Calculated properties

We ran hybrid DFT (HSE06) on trigonal INaO$_6$Pd (P312) and found that its calculated bandgap is 3.29 eV. We ran HSE12 on the (1 1 0) surface plane of tetragonal TiNb intermetallic (P4/mmm) (14.5 Å thick film) and found that its calculated bandgap is 0.00 eV. When a (100)-oriented AgNaN2O4 surface (Fdd2) (thickness t = 5.8 Å) is calculated with hybrid DFT (HSE06) (remark: doubtful: the cells may differ in a second way, such as a distortion that only some of them made, so their differences needn't come from the stated change), the calculated bandgap is 3.97 eV. When a (111)-oriented film of cesium manganese bromide Cs$_2$MnBr$_6$ (≈12-Å-thick layer with the outermost Cs substituted by Rb, indices in the ordered crystal's lattice basis) is calculated with DFT (r2SCAN), the calculated bandgap is 0.78 eV. When orthorhombic As$_2$Se$_3$ (Pnma) is calculated with SOGGA, the calculated bandgap is 0.65 eV. Experimentally, As2Se3 (amorphous) has an optical gap of 1.8 eV (bulk glass). When the (010) surface of Li2PbO3 (C2/c) (4.6 Å film) is calculated with DFT-PBEsol, the calculated bandgap is 0.80 eV. When RuPdAs (F-43m) is calculated with hybrid DFT (HSE06), the calculated bandgap is 0.00 eV. When the (0 1 0) orthorhombic AsIrTe surface (Pca2$_1$) (18.5 Å thick film) is calculated with hybrid DFT (HSE06), the calculated bandgap is 1.12 eV. We ran hybrid DFT (HSE06) on the (11-20) surface of Ti3TaIn2C2 (P3m1) (4.7 Å film) and found that its calculated bandgap is 0.00 eV. When half-Heusler CoGeNb is calculated with DFT-PBEsol, the calculated bandgap is 1.09 eV. We ran DFT (LDA) on monoclinic lithium gallium sulfide LiGaS$_2$ (Cm) and found that its calculated bandgap is 1.08 eV. In experiments on LiGaS2 (Pna21), the optical gap is 4.02 eV (at 80 K, from a Tauc plot of absorption, on a single crystal). When the (010) surface of HgZn2Te3 (Cc) (19.8 Å film) is calculated with hybrid DFT (HSE06), the calculated bandgap is 1.68 eV. When monoclinic calcium zinc arsenide CaZnAs (C2/m) is calculated with hybrid DFT (HSE06), the calculated bandgap is 0.78 eV. When orthorhombic manganese iron boride MnFeB$_2$ (Amm2) is calculated with DFT (r2SCAN), the calculated bandgap is 0.00 eV. When the (1 0 0) orthorhombic Co$_2$GeNSr surface (Cmcm) (5.8 Å thick film) is calculated with r²SCAN+rVV10, the calculated bandgap is 0.00 eV. We ran hybrid DFT (HSE06) on monoclinic As$_4$BaGe$_2$Sr$_3$ (P2$_1$) and found that its calculated bandgap is 0.99 eV. We ran HSEsol on triclinic AgCu$_3$In intermetallic (P$\bar{1}$) and found that its calculated bandgap is 0.00 eV. We ran DFT (r2SCAN) on the (1 1 0) surface plane of tetragonal MgLa$_2$Al intermetallic (P4/mmm) (5.3 Å thick film) and found that its calculated bandgap is 0.00 eV. We ran HSE12s on the (11$\bar{2}$0) rhombohedral lead hafnium oxide PbHfO$_3$ surface (R$\bar{3}$) (5.6 Å thick film) and found that its calculated bandgap is 4.01 eV. In experiments on bulk PbHfO3 (perovskite, Pbam), the band gap is 3.4 eV (optical measurement). We ran hybrid DFT (HSE06) on the (110) surface of IrNiSi (F-43m) (15.4 Å film) and found that its calculated bandgap is 0.00 eV. When triclinic Ag$_4$In$_4$S$_5$Se$_3$ (P1) is calculated with HSE12s, the calculated bandgap is 1.59 eV. When orthorhombic thallium mercury chloride TlHgCl$_3$ (Pnma) is calculated with hybrid DFT (HSE06), the calculated bandgap is 3.64 eV. When it is measured, the band gap is 2.74 eV (single crystal, 292 K, optical absorption edge). We ran DFT (LDA) on rhombohedral Pt$_7$Ag$_6$ intermetallic (R$\bar{3}$m) and found that its calculated bandgap is 0.00 eV. We ran DFT-PBEsol on orthorhombic Ca$_2$MgSTe$_2$ (Immm) and found that its calculated bandgap is 1.83 eV.